Calculated properties

compound & symmetry & system & theory & remark & result & measured \\
\hline
alpha-NbPd$_{3}$ & - & (100)-oriented surface, t$_{film}$ = 5.8 Å & DFT (PBEsol) & - & surface energy σ 2.45 J/m2 & - \\
CaCl$_{2}$ (calcium chloride) & Fm-3m & (311)-oriented surface, t$_{film}$ = 10.0 Å & DFT (PBEsol) & - & calculated lowest direct band-gap energy E$_{dir}$ 5.158 eV & bulk CaCl2 (Pnnm): band gap 10.5 eV (single crystal, XPS and quantum yield) \\
hexagonal Ni$_{3}$Sn & - & - & LDA (VWN) & doubtful & DOS near E$_{F}$ (about ±0.2 eV) 0.630 states/eV per atom & - \\
Na4AgCl5 & C2/m & Te substituting for Cl (site 3 of 3), 1 in 15 & r2SCAN meta-GGA & - & net spin magnetic moment per cell 0.999 μB; largest local spin magnetic moment μ$_{spin}$ 0.278 μB & - \\
Si$_{2}$GeO$_{6}$ & C2 & - & DFT (PBEsol) & - & atomic volume 13.1 Å³/atom & - \\
zinc-blende AlP & F-43m & (110) surface, 9.7 Å film & r2SCAN meta-GGA & doubtful: it includes the strain energy of another functional's geometry & surface energy σ 1.05 J/m2 & - \\
LuScSi2O7 & C2 & neutral O vacancy (site 3 of 4), 33-atom cell, from the pure elements & r2SCAN meta-GGA & doubtful: it includes the strain energy of another functional's geometry & energy of formation 5.82 eV & - \\
HfNbCN & R3m & neutral vacant Hf site, supercell size: 28 atoms, reference: pure elements & LAK & doubtful: it includes the strain energy of another functional's geometry & energy of formation 3.32 eV & - \\
FeB & Pnma & (001) surface, 7.9 Å film & DFT (PBEsol) & - & magnetization M 0.83 Bohr magnetons per atom & - \\
Si (silicon) & C2/m & neutral monovacancy (site 4 of 4), simulation box of 48 atoms & HSE06 hybrid DFT & - & largest local spin magnetic moment μ$_{spin}$ 0.039 μB & - \\
MgPbO2 & P4mm & sheet, 4 layers & rev-vdW-DF2 & - & CBM effective mass 0.38 mₑ & - \\
CsCl-type YZn & - & - & revPBE & - & DOS near E$_{F}$ (about ±0.4 eV) 0.912 states/eV per atom & - \\
LuYO$_{3}$ & P3m1 & (11-20)-oriented surface, t$_{film}$ = 3.6 Å & DFT (PBE) & - & nearest-neighbor distance averaged over all atoms 2.086 Å; film thickness measured between the outermost atomic centers 2.256 Å; minimum distance between any two atoms 2.056 Å & - \\
MgCdHf2Re4Fe4 & P1 & - & DFT (PBEsol) & - & DOS near E$_{F}$ (about ±0.4 eV) 0.907 states/eV per atom; DOS spin polarization near E$_{F}$ -2.81 %; largest local spin magnetic moment μ$_{spin}$ 1.438 μB; energy of mixing ΔE$_{mix}$ (reference states: MgHfRe$_{2}$Fe$_{2}$ and CdHfRe$_{2}$Fe$_{2}$, both in space group Pm) -1.638 meV per atom & - \\
BaGa2As2 & P21/c & (010) surface, 20.2 Å film & PET-MAD-S 1.6+D3(BJ) (machine-learned potential) & - & surface energy σ 1.01 J/m2 & - \\
TaNbC$_{2}$ & R-3m & neutral vacant C site, simulation box of 28 atoms & r2SCAN+SOC & - & DOS near E$_{F}$ (about ±0.4 eV) 0.347 states/eV per atom & - \\
rhombohedral tungsten disulphide & - & 2D sheet, 1 ML & PBE0@PBE & - & calculated lowest direct band-gap energy E$_{dir}$ 3.111 eV & bulk WS2 (3R, R3m): smallest direct gap 2.06 eV (77 K, A exciton transition energy, exciton binding not added) \\
Al$_{3}$PAs$_{2}$ & I-4m2 & - & PET-OMAD-S (machine-learned potential) & without LO-TO splitting & maximum zone-center phonon frequency (no LO-TO splitting) 420 cm-1 & - \\
BaBe$_{3}$O$_{4}$ & P-62c & O-site N (5-fold site), 1/32 substitution & DFT (PBE) & - & unit-cell edge length a 4.683 Å; c-axis length 9.306 Å; mean dopant–neighbour distance over the 2 closest atoms 1.724 Å; ΔV$_{atom}$/V$_{atom}$ 0.373 % & - \\
Mg$_{3}$Cu$_{5}$ & C222 & neutral vacant Mg site (next to 10 Cu and 2 Mg), 32-site supercell, μ_Mg at the Mg-rich limit & PET-OMAD-S (machine-learned potential) & - & energy of formation 1.23 eV & - \\
Sb2Se3 & Pnma & sheet, 1 layer & DFT-LDA & - & ionisation energy 5.30 eV & Sb2Se3 (orthorhombic, Pbnm setting, Pnma): ionisation energy 5.13 eV ((100) face, XPS valence band edge and secondary electron cut-off) \\
NiAs-type vanadium phosphide & P6$_{3}$/mmc & (10-10)-oriented surface, t$_{film}$ = 8.0 Å & DFT (PBEsol) & - & surface energy σ 1.90 J/m2 & - \\
Ta$_{3}$VO$_{10}$ & Amm2 & neutral vacant O site (site 5 of 6), simulation box of 28 atoms & WC & - & net spin magnetic moment per cell 2 μB; largest local spin magnetic moment μ$_{spin}$ 0.908 μB & - \\
BN & - & (10-10) film, about 9 Å thick & BLYP & - & electron affinity χ 2.22 eV & - \\